1. PbZnO₂ (P4mm, no. 99), uniaxial strain ε = -0.8% along [110]: GLLB-SC computed Eg^dir 3.648 eV
2. AlB₃N₄ (Imm2, no. 44), 4 GPa: PBE+D3 computed Eg^dir 2.463 eV
3. Al₂InScO₆ (R3, no. 146): HSE computed Eg^dir 5.303 eV
4. rock-salt ZnO (Fm-3m): HSE06@PBE computed Eg^dir 3.771 eV; vs experiment: ZnO (wurtzite, P63mc): band gap 3.37 eV
5. zincblende gallium arsenide: HSEsol computed Eg^dir 1.355 eV; vs experiment: band gap 1.43 eV (zincblende)
6. Suzuki-type Li6MgBr8 (Fm-3m): GGA-PBEsol computed Eg^dir 4.681 eV
7. Ca5CdO6 (Cm), +1.5% uniaxial strain along [100]: DFT-LDA computed Eg^dir 2.361 eV
8. 3R-WSe2 (R3m): PBE0@PBE computed Eg^dir 2.744 eV; vs experiment: WSe2 (P63/mmc): smallest direct gap 1.69 eV (0 K, reflectance of the A exciton)
9. BaSrTi2O6 (P4/mmm), +0.5% uniaxial strain along [001]: PBE0 computed Eg^dir 4.216 eV; vs experiment: BaSrTi2O6 (alloy, Pm-3m): smallest direct gap 3.96 eV (film, optical transmittance)
10. B₂NP (P3m1, no. 156): HSEsol computed Eg^dir 1.794 eV
11. K2NaGaAs2 (Ibam), -1% biaxial strain in the (001) plane: SCAN computed Eg^dir 1.383 eV
12. Zn₆S₄SeTe (P3m1, no. 156): HSEsol computed Eg^dir 1.125 eV
13. hexagonal boron nitride, uniaxial strain ε = +2% along [11-20]: r²SCAN computed Eg^dir 4.101 eV; vs experiment: BN (hexagonal (h-BN), P63/mmc): smallest direct gap 6.4 eV (film, 300 K, photocurrent spectroscopy)
14. AgInTe2 (P-4m2), at 1 GPa: MS2 (remark: doubtful: the gap is so narrow that the bands may be crossed or inverted) computed Eg^dir 0.063 eV; vs experiment: AgInTe2 (I-42d) at ambient pressure: smallest direct gap 1.12 eV (300 K, absorption)
15. TiBa₃O₅ (I4/mcm, no. 140), (110) plane strained biaxially by +1%: GLLB-SC computed Eg^dir 5.399 eV
16. Ba₈As₄OH₂ (I4/mmm, no. 139): GGA-PBEsol computed Eg^dir 0.562 eV